DFT results

formula; space group; case; functional; remark; result; lab value
SiO2; P212121; (100)-plane biaxial strain: +1.5%; DFT (PBE); -; "lattice parameter along the a axis 7.124 Å; b-axis length 7.295 Å; cell length c 7.296 Å; mass density 2.105 g/cm³; average nearest-neighbor distance 1.625 Å; shortest bond length from O to its first coordination sphere 1.625 Å"; "SiO2 (P212121): a = 7.09, b = 7.22, c = 7.3 Å (diffraction, on the paper's own axes); unstrained SiO2 (β-tridymite, P212121): density 2.239 g/cm³ (428 K)"
CoPd2Si6; Immm; -; optB86b-vdW; doubtful: it includes the strain energy of another functional's geometry; E_f -0.28 eV per atom; -
CoV2S2Se2; Cm; (001)-plane biaxial strain: -0.5%; PET-OMat-S (machine-learned potential); -; mean atomic volume 15.5 Å³ per atom; -
InGa2PAs2; Imm2; -; DFT (PBE); -; mean atomic volume 24.5 Å³ per atom; -
tetragonal SrC2; -; +1% uniaxial strain parallel to [001]; DFT (PBE); -; average Poisson strain -0.147 %; -
Au2CdSiSe4; I-4; -; PBE+D3(BJ); doubtful; mean density of states in a window of roughly ±0.2 eV centred on E_F 0.019 states/eV per atom; -
Heusler TaCo2Sn; -; -; vdW-DF-C09; -; theoretical band-gap energy 0.00 eV; -
BrF3; Cmc21; -; rev-vdW-DF2; -; harmonic average of the effective mass of holes over crystal directions 1.827 m_0; -
YAgO3; P63cm; at a pressure of 16 GPa; DFT (PBE); -; "lattice parameter along the a axis 6.259 Å; cell length c 11.26 Å; mass density 6.383 g/cm³; average nearest-neighbor distance 2.046 Å; shortest bond length from Y to its first coordination sphere 2.230 Å; distance from Y to its farthest first-shell neighbor 2.362 Å"; -
CaZrC4; P-1; P-1 ordered phase, 50% dissimilar pairs; PET-OMat-S (machine-learned potential); -; mean atomic volume 13.1 Å³ per atom; -
SnGeBi4Se8; -; sheet, +2% biaxial strain in its plane; r2SCAN meta-GGA; -; "strain-induced change in total energy 4.871 meV per atom; average in-plane stress (tensile positive) 1.915 N/m"; -
ScInN2; R-3m; +3% strain along [0001], no Poisson relaxation; DFT (PBE); -; electron band mass 0.38 m_0; -